First-principles data

Task: estimate the AM05 result for HfTiSnO6 (P312).
Answer: average volume per atom 11.4 Å³/atom

Task: estimate the BEEF-vdW result for Sc2ZrO (Cmmm).
Answer: DOS within ~0.2 eV of EF 0.981 states/eV per atom and mean carrier speed at the Fermi energy 2.797 10⁵ m/s

Q: What does PBEsol give for Ca6Se3Te2S (C2/m)?
A: The ⟨ε∞⟩ is 6.136 and the orientationally averaged refractive index in the long-wavelength limit is 2.477.

Q: What does HSE06 give for HgCd2Te3 (Pmn21)?
A: The theoretical smallest direct gap is 0.848 eV.

Task: estimate the HSE06 result for Ni4SiGe (Imma).
Answer: theoretical band-gap energy 0.00 eV

Q: What does r2SCAN+D3(BJ) give for MgMoN2 (P63/mmc) (+4.5% biaxial strain in the (10-10) plane, other dimensions held)?
A: The lowest ω_opt(Γ) (< 0 if imaginary) is 97.96 cm⁻¹, the ⟨ε∞⟩ is 11.55 and the orientationally averaged refractive index in the long-wavelength limit is 3.399.

Task: estimate the PBEsol result for KAuSe2 (P4/mbm) (remark: doubtful).
Answer: static dielectric constant 11.3

Q: What does PBEsol give for NbCoIrSi2 (I-4m2)?
A: The average volume per atom is 13.7 Å³/atom.

Q: What does BEEF-vdW give for W3TiCN3 (P4mm) (at the lattice parameters of Hf3TiCN3)?
A: The DOS within ~0.2 eV of EF is 0.536 states/eV per atom.

Task: estimate the PBEsol result for MnFe7 (Fm-3m) (remark: doubtful).
Answer: DOS within ~0.2 eV of EF 1.148 states/eV per atom, spin polarization P close to the Fermi level -24.95 %, Voigt–Reuss–Hill shear modulus 139.0 GPa, Young's modulus (Voigt–Reuss–Hill average) 347.9 GPa, elastic tensor component C11 321.8 GPa and elastic tensor component C12 188.7 GPa

Q: What does PBEsol give for Cd2ZnSeTe2 (Cmc2_1)?
A: The ΔHf is -0.45 eV/atom.

Q: What does r²SCAN give for ZrNi2Cd3 (P6/mmm)?
A: The ρ_calc is 8.541 g/cm^3, the mean nearest-neighbour (NN) spacing is 2.716 Å, the a is 5.344 Å, the unit-cell parameter c is 4.290 Å and the mean Cd-site bond distance (CN = 8) is 2.657 Å.

Q: What does PET-OMat-S (machine-learned potential) give for Sc3Zr2TiCo6 (Cmmm) (biaxially strained by -2.4% in the (001) plane)?
A: The total energy per atom referenced to zero strain is 11.27 meV atom⁻¹ and the mean in-plane stress (negative in compression) is -4.682 GPa.

Q: What does rev-vdW-DF2 give for SiGe (I213)?
A: The average volume per atom is 19.8 Å³/atom.

Task: estimate the HSE06 result for BaAs (P-62m).
Answer: theoretical band-gap energy 0.98 eV

Q: What does HSE06 give for Ti2Nb2Ru (R-3m)?
A: The theoretical band-gap energy is 0.00 eV.

Task: estimate the Stillinger-Weber (force field) result for ordered Cd0.75Hg0.25Se0.25Te0.75 (R3m).
Answer: average volume per atom 32.3 Å³/atom

Task: estimate the PET-OMat-S (machine-learned potential) result for Na2LaScSeS3 (Pm) (biaxially strained by +1% in the (010) plane).
Answer: average volume per atom 24.3 Å³/atom

Task: estimate the PBEsol result for yavapaiite-type BaGeP2O8.
Answer: average volume per atom 13.0 Å³/atom
As measured, it has a volume of 12.95 Å³/atom (293 K, diffraction).

Q: What does HSE06 give for Y5ScWO12 (P1)?
A: The maximum zone-centre vibrational frequency of the computational cell is 829.0 cm⁻¹ and the ΔH_mix relative to Sc6WO12 (R-3) and Y6WO12 (R-3) is 4.555 meV atom⁻¹.

Q: What does SevenNet-0 (machine-learned potential) give for K2AlGaTe4 (I-42m)?
A: The ΔHf is -0.77 eV/atom.

Task: estimate the PBEsol result for IrCu3 (Pmmm).
Answer: lowest ω_opt(Γ) (< 0 if imaginary) 97.86 cm⁻¹, electron-phonon coupling constant λ 0.387 and electronic mean free path at T = 300 K 8.588 nm

Task: estimate the MS2 result for Hf2Te (I4/mmm).
Answer: DOS within ~0.2 eV of EF 0.690 states/eV per atom and mean carrier speed at the Fermi energy 4.977 10⁵ m/s

Q: What does rMS-RPBEl give for Ag2NiCu (P4/mmm)?
A: The DOS within ~0.2 eV of EF is 0.568 states/eV per atom and the mean carrier speed at the Fermi energy is 5.182 10⁵ m/s.

Task: estimate the SevenNet-0 (machine-learned potential) result for Rb2K3AuO2Te (Pmm2).
Answer: average volume per atom 32.1 Å³/atom

Q: What does r²SCAN give for Rb4AgH5 (R-3m) (at the lattice parameters of Rb4KH5) (remark: without LO-TO splitting)?
A: The highest phonon wavenumber at q = 0 (without LO–TO splitting) is 712 cm⁻¹.

Task: estimate the G0W0+BSE result for KNaZrCl6 (I-4).
Answer: binding energy of the first direct exciton 1.807 eV, lowest bright exciton energy 4.819 eV and BSE refractive index at 589 nm 1.807

Task: estimate the PBEsol result for Li2CaMgBr6 (R3).
Answer: ΔHf -1.80 eV/atom

Task: estimate the r²SCAN result for KGaGeSe3S (P1).
Answer: orientationally averaged effective hole mass (harmonic average) 1.804 m_0, maximum zone-centre vibrational frequency of the computational cell 373.2 cm⁻¹ and ΔH_mix relative to KGaGeS4 (I-4) and KGaGeSe4 (I-4) 2.339 meV atom⁻¹

Q: What does SOGGA give for Ca3AlO (Pm-3m) (ε_[110] = +1%, uniaxial)?
A: The DOS within ~0.2 eV of EF is 0.696 states/eV per atom.

Task: estimate the r2SCAN+rVV10 result for PdNiGa (P4/nmm).
Answer: average volume per atom 13.2 Å³/atom

Task: estimate the PET-OMAD-S (machine-learned potential) result for Ba2Ca6ZnAg3 (I4mm).
Answer: polycrystalline shear wave velocity 1.849 km s⁻¹ and elastic Debye temperature θD 192.8 K